Calculated properties

Q: What does SevenNet-0 (machine-learned potential) give for LiNiP2O7 (C2, no. 5) (-1.6% biaxial strain in the (100) plane)?
A: The strain energy per atom is 2.205 meV per atom and the average of the two in-plane principal stresses (tension taken as positive) is -2.038 GPa.

Task: estimate the DFT (LDA) result for rock-salt GeS.
Answer: enthalpy of formation -0.35 eV/atom
As measured, GeS (Pnma) has a formation enthalpy of -69 kJ/mol (298 K).

Q: What does DFT-PBE give for rock-salt YS (at 0.5 GPa)?
A: The density of states N(E) averaged over approximately EF ± 0.2 eV is 0.457 states/eV per atom and the average Fermi velocity is 8.685 10⁵ m/s.

Task: estimate the MACE-MPA-0 (machine-learned potential) result for MnFePdNi5 (Amm2, no. 38).
Answer: G_VRH 92.34 GPa and Young's modulus E in the Hill approximation 238.4 GPa

Task: estimate the DFT-HSE06 result for a 2D sheet of ordered Hf0.5Zr0.5S2.
Answer: theoretical energy gap 1.93 eV

Task: estimate the HSE06@PBE result for a 2D sheet of Sb2Se2Te.
Answer: theoretical minimum vertical band gap 1.448 eV

Q: What does PET-OMat-S (machine-learned potential) give for TiMoC (P3m1, no. 156) (remark: without LO-TO splitting)?
A: The maximum zone-center phonon frequency (no LO-TO splitting) is 680 1/cm.

Q: What does PBE+U give for Cu2NiI6O18 (P-1, no. 2)?
A: The magnetic moment per atom is 0.15 μ_B/atom.

Q: What does DFT-PBE give for a 2D sheet of Ta2PdS6 (+0.5% biaxial strain in its plane)?
A: The density of states N(E) averaged over approximately EF ± 0.2 eV is 0.115 states/eV per atom, the strain energy per atom is 0.550 meV per atom and the average in-plane stress (tensile positive) is 0.592 N/m.

Task: estimate the PET-MAD-S 1.6+D3(BJ) (machine-learned potential) result for MoWS2Se2 (P-6m2, no. 187) (-0.75% biaxial strain in the (0001) plane).
Answer: strain energy per atom 1.745 meV per atom and average of the two in-plane principal stresses (tension taken as positive) -2.041 GPa

Q: What does DFT-PBEsol give for ScGa2AlO6 (P4/mmm, no. 123) (at 9 GPa)?
A: The volumetric strain is -6.059 %.

Task: estimate the PET-MAD-S 1.6 (machine-learned potential) result for Ti2Re2SSe7 (P3m1, no. 156) (remark: doubtful: it includes the strain energy of another functional's geometry).
Answer: enthalpy of formation -0.68 eV/atom

Q: What does DFT-PBE give for AuAg3Sn4 (P2/m, no. 10) (remark: doubtful: it includes the strain energy of another functional's geometry)?
A: The enthalpy of formation is -0.01 eV/atom.

Q: What does PET-OMAD-S+D3(BJ) (machine-learned potential) give for Al2NP (P3m1) (at 20 GPa)?
A: The atomic volume is 12.8 Å³ per atom.

Task: estimate the DFT-PBEsol result for ordered Ge2.5Si0.5N4 (F-43m, no. 216) (-3% biaxial strain in the (001) plane, other dimensions held).
Answer: theoretical energy gap 1.90 eV

Task: estimate the DFT-PBEsol result for C54-TiSi2 (at 4 GPa).
Answer: lattice parameter a 4.716 Å, unit-cell parameter b 8.089 Å, lattice constant c 8.454 Å, density ρ 4.285 g/cm^3, average nearest-neighbor distance 2.506 Å and minimum first-shell coordination distance d_min of Si 2.500 Å
When TiSi2 (Fddd) is measured, a = 4.8, b = 8.268, c = 8.552 Å (diffraction, on the paper's own axes). When TiSi2 (orthorhombic, Fddd) at ambient pressure is measured, the density is 4.13 g/cm³ (X-ray density).

Task: estimate the vdW-DF result for Ba3HfTi2O9 (P4mm, no. 99) (remark: doubtful: it includes the strain energy of another functional's geometry).
Answer: enthalpy of formation -3.48 eV/atom

Task: estimate the DFT-HSE06 result for wurtzite InAs (P63mc, no. 186).
Answer: theoretical energy gap 0.50 eV
In experiments on InAs (wurtzite, P63mc), the band gap is 0.44 eV (nanostructure, 300 K, polarized photocurrent spectroscopy).

Q: What does PET-OMAD-S (machine-learned potential) give for ZrTiO4 (Cmmm) (+2.25% uniaxial strain along [010])?
A: The strain energy per atom is 6.634 meV per atom and the uniaxial stress σ (positive in tension) is 8.012 GPa.

Q: What does DFT-HSE06 give for LaGdO2Te (P3m1, no. 156)?
A: The magnetic moment per atom is 1.40 μ_B/atom.

Q: What does DFT (LDA) give for h-BN (P63/mmc)?
A: The conduction-band effective mass is 0.51 m₀.

Task: estimate the DFT-PBE result for PbGeO4 (I41md, no. 109) (on the lattice of PbSiO4) (remark: doubtful: the gap is so narrow that the bands may be inverted).
Answer: orientationally averaged effective hole mass (harmonic average) 1.480 m₀

Q: What does GFN1-xTB (tight binding) give for GeSi2N4 (Cc) (-1% biaxial strain in the (001) plane)?
A: The conduction-band effective mass is 0.72 m₀.

Task: estimate the PBE+D3(BJ) result for Cd2AsI (P3m1, no. 156).
Answer: lowest zone-center optical phonon frequency (negative if imaginary) 27.92 1/cm

Task: estimate the DFT-PBE result for CoAl2 (I4/mmm, no. 139).
Answer: atomic volume 15.2 Å³ per atom

Task: estimate the DFT-PBE result for Ag2TaNbO6 (R-3).
Answer: theoretical energy gap 1.52 eV

Task: estimate the TASK result for cubic SnO2 (Pa-3, no. 205).
Answer: theoretical energy gap 1.91 eV
As measured, SnO2 (P42/mnm) has a band gap of 3.5 eV (approximate).

Q: What does DFT-PBEsol give for InAl2N3 (P3m1, no. 156) (on the lattice of GaAl2N3)?
A: The elastic stiffness c33 is 491.9 GPa, the elastic stiffness c44 is 51.70 GPa, the ν_VRH is 0.375, the polycrystalline P-wave velocity is 8.224 km/s, the transverse acoustic velocity vT in polycrystalline form is 3.678 km/s and the θD^el is 559.2 K.

Q: What does PET-OMat-S (machine-learned potential) give for Fe5Co3Mn2 (P4/mmm, no. 123)?
A: The enthalpy of formation is 0.01 eV/atom.

Task: estimate the DFT-PBEsol result for Ga2BAs3 (Imm2, no. 44) (-3% biaxial strain in the (010) plane, other dimensions held).
Answer: theoretical energy gap 0.23 eV

Task: estimate the PBE+U result for Na6MnO5 (I4mm, no. 107).
Answer: atomic volume 12.7 Å³ per atom

Task: estimate the DFT-PBE result for Ba2SnNbO6 (P4/mmm, no. 123).
Answer: lowest zone-center optical phonon frequency (negative if imaginary) -118.3 1/cm